First-principles data

When CdZn<sub>2</sub>S<sub>2</sub>Se (space group Imm2, No. 44) is calculated with M11, the theoretical energy band gap is 7.14 eV.
When TiPtTe<sub>4</sub> (space group P-3m1, No. 164) is calculated with rSCAN, the theoretical energy band gap is 0.00 eV.
We ran GW (G0W0@r2SCAN) on CuHg<sub>2</sub>AlSe<sub>4</sub> (space group I-4, No. 82) and found that its theoretical E<sub>g</sub>^dir is 0.253 eV.
When LaMgAsO (space group P4/nmm) is calculated with r2SCAN meta-GGA (remark: doubtful), the hole effective mass (harmonic mean over directions) is 0.494 mₑ.
When ordered NaSn<sub>0.5</sub>Ge<sub>0.5</sub>Br<sub>3</sub> (space group R3, No. 146) is calculated with r2SCAN meta-GGA (remark: doubtful: the cell's symmetry or starting geometry may have kept it from a lower structure), the hole effective mass (harmonic mean over directions) is 0.345 mₑ.
We ran GGA-PBEsol on ScPtGa (space group P-6m2) and found that its direction-averaged ρλ is 11.68 10⁻¹⁶ Ω m², its ρλ figure of merit for basal-plane transport is 18.08 10⁻¹⁶ Ω m², its out-of-plane (c-axis) ρλ product is 6.839 10⁻¹⁶ Ω m², its Poisson's ratio (Voigt–Reuss–Hill average) is 0.327, its polycrystalline longitudinal sound velocity is 4.358 km/s and its isotropic aggregate V<sub>S</sub> is 2.209 km/s.
We ran r2SCAN+rVV10 on gamma′-Ni3Al (space group Pm-3m) (+3.6% biaxial strain in the (110) plane) and found that its net magnetic moment μ is 0.22 μB/atom. Experiment gives unstrained Ni3Al (Pm-3m) a saturation moment per atom of 0.0563 μB (magnetization measurement).
We ran DFT-LDA on SrNiMnZn (space group R3m, No. 160) and found that its formation energy from the elements is 0.13 eV/atom.
When Sc<sub>2</sub>Ni<sub>5</sub>RhB<sub>4</sub> (space group Cmmm, No. 65) is calculated with PET-OMat-S (machine-learned potential) (remark: doubtful: the cell and its end members may not have kept one structure), the mixing energy relative to ScRh<sub>3</sub>B<sub>2</sub> and ScNi<sub>3</sub>B<sub>2</sub> in the P6/mmm structure is 7.648 meV/atom.
When CsKPbF<sub>6</sub> (space group P3m1, No. 156) (ε<sub>biax</sub> = -3% in the (0001) plane, all other strains zero) is calculated with r2SCAN meta-GGA (remark: without LO-TO splitting), the highest-frequency Γ mode without LO–TO splitting is 520 cm⁻¹.
We ran HSE06 hybrid DFT on TaNSe (space group C2/m, No. 12) and found that its theoretical E<sub>g</sub>^dir is 1.525 eV.
When GaAlNAs (space group P222<sub>1</sub>, No. 17) ((010) biaxial strain, ε = -1%) is calculated with GGA-PBEsol, the volume per atom is 15.8 Å3/atom.
When Ca<sub>2</sub>MgPAs (space group Cmc2<sub>1</sub>, No. 36) is calculated with optB88-vdW, the volume per atom is 24.6 Å3/atom.
We ran rVV10 on TiSnS3Se (space group Pm) (at 4 GPa) and found that its a-axis length is 5.456 Å, its lattice parameter b is 3.564 Å, its lattice parameter c is 6.413 Å, its density is 4.551 g/cm^3, its mean nearest-neighbour (NN) spacing is 2.500 Å and its smallest first-neighbour distance of titanium is 2.449 Å.
When CsKRbBiF<sub>6</sub> (space group R3, No. 146) is calculated with GGA-PBEsol, the single-crystal elastic constant C44 is 11.76 GPa, the maximum phonon frequency at Γ (simulation cell) is 430.0 cm⁻¹, the Poisson's ratio (Voigt–Reuss–Hill average) is 0.320, the polycrystalline longitudinal sound velocity is 2.943 km/s, the isotropic aggregate V<sub>S</sub> is 1.513 km/s and the θ<sub>D</sub>^el is 181.4 K.
We ran vdW-DF-cx on Ca<sub>3</sub>Sn<sub>2</sub>Cu<sub>2</sub>As<sub>4</sub> (space group P-3m1, No. 164) and found that its theoretical energy band gap is 0.00 eV.
When PbCdSnTe<sub>3</sub> (space group Imm2, No. 44) is calculated with MACE-MPA-0 (machine-learned potential), the volume per atom is 32.3 Å3/atom.
We ran MACE-MPA-0 (machine-learned potential) on Sc2S3 (space group R-3c) (+1.6% biaxial strain in the (11-20) plane) and found that its volume per atom is 21.6 Å3/atom.
We ran PET-MAD-S 1.6 (machine-learned potential) on ZnO (zinc oxide) ((10-10) biaxial strain, ε = +1.6%) and found that its volume per atom is 12.0 Å3/atom. When unstrained ZnO (P63mc) is measured, the volume is 11.90 Å³/atom (293 K, diffraction).
When Ba<sub>2</sub>MgAs<sub>2</sub> (space group Cmc2<sub>1</sub>, No. 36) is calculated with DFT-LDA (remark: doubtful: it includes the strain energy of another functional's geometry), the formation energy from the elements is -1.08 eV/atom.
We ran MS0 on AgLu<sub>2</sub>AsSe<sub>2</sub> (space group I-4m2, No. 119) and found that its theoretical E<sub>g</sub>^dir is 2.041 eV.
We ran optPBE-vdW on ZrSe5 (space group Cmcm) (-2.4% uniaxial strain along [001], other dimensions held) (remark: without LO-TO splitting) and found that its highest-frequency Γ mode without LO–TO splitting is 289 cm⁻¹.
When Rb<sub>2</sub>Li<sub>2</sub>CaZnSe<sub>4</sub> (space group C222, No. 21) is calculated with r2SCAN meta-GGA, the a-axis length is 6.218 Å, the lattice parameter b is 14.27 Å, the lattice parameter c is 6.248 Å, the density is 3.632 g/cm^3, the mean nearest-neighbour (NN) spacing is 2.774 Å and the smallest first-neighbour distance of selenium is 2.497 Å.
We ran GGA-PBEsol on BaMg<sub>2</sub>AgAl (space group I4mm, No. 107) and found that its theoretical energy band gap is 0.00 eV.
We ran r2SCAN meta-GGA on MgZnCdSe3 (space group P21) and found that its static dielectric constant κ is 8.5.
We ran PET-OMAD-S (machine-learned potential) on YZnGa (space group P6<sub>3</sub>mc, No. 186) (external pressure of 12 GPa) (remark: without LO-TO splitting) and found that its highest-frequency Γ mode without LO–TO splitting is 257 cm⁻¹.
We ran GGA-PBEsol on PtPd<sub>2</sub>Li (space group P4/mmm, No. 123) and found that its wavenumber of the lowest-lying optical phonon at the Brillouin zone centre (negative if imaginary) is 131.4 cm⁻¹, its phonon-limited basal-plane resistivity at room temperature is 11.78 uOhm cm, its phonon-limited resistivity along the c axis at room temperature is 8.887 uOhm cm, its e-ph coupling constant is 0.335 and its electronic mean free path ℓ at room temperature is 10.49 nm.
We ran r2SCAN+SOC on La<sub>3</sub>In<sub>2</sub>Ga (space group P-3m1, No. 164) and found that its volume per atom is 29.6 Å3/atom.
When Hf<sub>2</sub>ZrPd<sub>3</sub>Zn<sub>6</sub> (space group Imm2, No. 44) is calculated with PET-MAD-S 1.6 (machine-learned potential), the volume per atom is 15.8 Å3/atom.
We ran GGA-PBEsol on NbSiBi (space group P4/nmm, No. 129) and found that its bulk modulus K is 126 GPa.
When Nb<sub>5</sub>Mn (space group Cmmm, No. 65) is calculated with GGA-PBEsol, the near-Fermi-level density of states (DOS, window half-width ≈ 0.2 eV) is 0.954 states/eV per atom.
We ran AM05+U on CsRbLi2Zn2O4 (space group C222) and found that its theoretical energy band gap is 2.86 eV.